Compound	Symmetry	System	Theory	Remark	Volume [Å³/atom]	experimental value
WAlO4	C2/m	+3% biaxial strain in the (100) plane	PBEsol	-	10.2	unstrained WAlO4 (C2/m): volume 9.78 Å³/atom (diffraction)
C4N5Se3	P-1	+2% biaxial strain in the (001) plane	r2SCAN+D3(BJ)	-	15.0	-
CoAg5	Cmmm	-	SevenNet-l3i5 (machine-learned potential)	not the ground state	17.0	-
Cd2Hg3S5	R3m	+1.2% uniaxial strain along [1-100]	PET-MAD-S 1.6 (machine-learned potential)	-	25.9	-